Computed values

[HISS+SOC] Mo₂Se₃Te (space group #12), two-dimensional structure, number of layers: 2: calculated lowest direct bandgap = 1.708 eV, hole effective mass (harmonic mean over directions) = 1.227 m0 [experimental value: Mo2Se3Te (alloy, P63/mmc): optical gap = 1.42 eV (1 layer, photoluminescence peak)]
[SCAN+rVV10] Pb₂CdS₃ (space group #44), (100) slab, 8.4 Å thick film (remark: doubtful: it includes the strain energy of another functional's geometry): surface energy γ = 0.4 J/m^2
[SevenNet-l3i5 (machine-learned potential)] TiTa₃W₂N₆ (space group #156): Hill-averaged shear modulus GH = 127.9 GPa, polycrystalline Young's modulus (Hill) = 328.2 GPa, elastic tensor component C11 = 489.0 GPa, elastic tensor component C12 = 235.4 GPa, elastic tensor component C13 = 82.80 GPa, elastic tensor component C33 = 500.6 GPa
[MACE-MPA-0 (machine-learned potential)] ScHf₃Al₈ (space group #156), neutral V_Al (site 3 of 4), pure-element reservoirs, 36-atom supercell: energy of formation = 1.5 eV
[PBEsol] Ag8Cu (space group P-1): lowest zone-centre optic mode frequency (negative when imaginary) = 73.50 1/cm
[PBEsol] Mn2AgAuCu2Al2 (space group P-4m2) (remark: doubtful): near-Fermi-level density of states (DOS, window half-width ≈ 0.4 eV) = 0.353 states/eV per atom, degree of spin polarisation around EF = -20.33 %
[OFR2] theta-alumina, Re_Al (4-fold site), 1 in every 12 substituted (remark: doubtful): calculated widest DOS gap near the Fermi level EF = 2.072 eV [experimental value: undoped Al2O3 (θ, C2/m): band gap = 7.4 eV]
[r2SCAN+SOC] In₃AsS₂ (space group #71): mean atomic volume = 22 Å^3/atom
[r2SCAN] L21 MnPd₂In, Mg_Mn, 1 in every 8 substituted: lattice parameter along the a axis = 6.383 Å, mean dopant-site bond length (CN = 8) = 2.779 Å, volume change per atom = 0.342 %
[r2SCAN] MnNiS4 (space group Imma), N substituting for S (next to 2 Mn and 1 Ni), 6.25% N (remark: not the ground state): near-Fermi-level density of states (DOS, window half-width ≈ 0.4 eV) = 0.273 states/eV per atom, degree of spin polarisation around EF = 1.63 %, total magnetization of the cell = 10.71 μ_B, largest local magnetic moment (spin contribution) = 3.012 μ_B
[PET-OMat-S (machine-learned potential)] Cs₂CaCl₂I₂ (space group #139), (100) slab, 5.4 Å thick film: surface energy γ = 0.1 J/m^2
[r2SCAN+D3(BJ)] Mo3ReS4Se4 (space group Pmm2), neutral Se vacancy (next to 1 Mo and 2 Re), 24-atom cell (remark: doubtful: the average over energy may be far from the value at the Fermi level itself, and can even change the other way): near-Fermi-level density of states (DOS, window half-width ≈ 0.4 eV) = 0.153 states/eV per atom
[r2SCAN] In₈Al₂As₈BiSb (space group #6): mass density = 5.448 g cm⁻³, average nearest-neighbor distance = 2.610 Å, lattice parameter along the a axis = 7.534 Å, cell length b = 4.346 Å, lattice constant c = 17.89 Å, angle between the a and c axes of the conventional cell = 98.05 degrees
[optB86b-vdW] PtPd₅ (space group #12), (010) slab, 16.5 Å thick film: near-Fermi-level density of states (DOS, window half-width ≈ 0.2 eV) = 2.229 states/eV per atom
[HSE06+D3] SbSeCl (space group #166), two-dimensional structure, number of layers: 5 (remark: doubtful): ionisation energy = 6.7 eV
[PET-OMat-S (machine-learned potential)] TiNbZnSn (space group #47), Pb_Sn, 1 in every 8 substituted: substitutional energy = 1.0 eV
[r2SCAN] Zr₅SnGe₂ (space group #69), Sb_Ge, 1 in every 8 substituted: near-Fermi-level density of states (DOS, window half-width ≈ 0.4 eV) = 0.880 states/eV per atom
[r2SCAN] Ti₈C₅ (space group #166), Mn_Ti (3-fold site), 1 in every 16 substituted: lattice parameter along the a axis = 6.103 Å, lattice constant c = 14.82 Å, mean dopant-site bond length (CN = 3) = 2.065 Å, volume change per atom = -0.793 %
[PBEsol] Co4Ni (space group I4/m): magnetic moment per atom = 1.4 μB/atom
[HSE06] Be2SnSiAs4 (space group I-4), Cu substituting for Be (site 2 of 2), 1 in 10 (remark: doubtful: it includes the strain energy of another functional's geometry): substitutional energy = 1.3 eV
[r2SCAN] NiCuS₄, Cl_S (site 2 of 2) in a sheet, 1 in every 24 substituted: near-Fermi-level density of states (DOS, window half-width ≈ 0.4 eV) = 0.433 states/eV per atom
[r2SCAN] Nb₄B₂SnS (space group #187), neutral B_S, 32-atom simulation cell (remark: doubtful: the average over energy may be far from the value at the Fermi level itself, and can even change the other way): near-Fermi-level density of states (DOS, window half-width ≈ 0.4 eV) = 0.386 states/eV per atom
[HSE06] Sc₃As₂S, thin (010)-oriented layer, thickness of about 8 Å, with substitution of the outermost Sc by La: work function φ = 3.8 eV
[PET-OMat-S (machine-learned potential)] NbCo₂Cu (space group #225) (remark: without LO-TO splitting): ω_max(Γ) = 236 1/cm
[r2SCAN+SOC] V₃Mo₂Rh (space group #123), (110) slab, 4.3 Å thick film (remark: doubtful: it includes the strain energy of another functional's geometry): surface energy γ = 2.7 J/m^2
[HSE06] Mg2Zn5STe6 (space group R3m), neutral Te vacancy (site 1 of 6), 42-atom cell: calculated widest DOS gap near the Fermi level EF = 1.619 eV, calculated energy gap between occupied and unoccupied states = 1.619 eV
[rVV10] BaRuP (space group P4/nmm): calculated bandgap energy = 0.0 eV
[r2SCAN+D3(BJ)-ATM] tricalcium silicate (space group #186), neutral V_Ca, 36-atom simulation cell (remark: doubtful): total magnetization of the cell = 2 μ_B
[MVS] LiSrBi (space group #129): hole effective mass (harmonic mean over directions) = 0.289 m0
[WC] iron monoboride (space group #63), Rh_Fe, 1 in every 12 substituted: near-Fermi-level density of states (DOS, window half-width ≈ 0.4 eV) = 0.770 states/eV per atom, degree of spin polarisation around EF = -51.59 %, total magnetization of the cell = 12.05 μ_B, largest local magnetic moment (spin contribution) = 1.354 μ_B
[r2SCAN] Mg₂HgZn₂Se₅ (space group #119), As_Se (next to 4 Mg), 1 in every 25 substituted: total magnetization of the cell = 0.960 μ_B, largest local magnetic moment (spin contribution) = 0.287 μ_B
[PBEsol] Zr₁₀Ga₆N (space group #162), neutral N_Ga, 34-atom simulation cell: near-Fermi-level density of states (DOS, window half-width ≈ 0.4 eV) = 0.787 states/eV per atom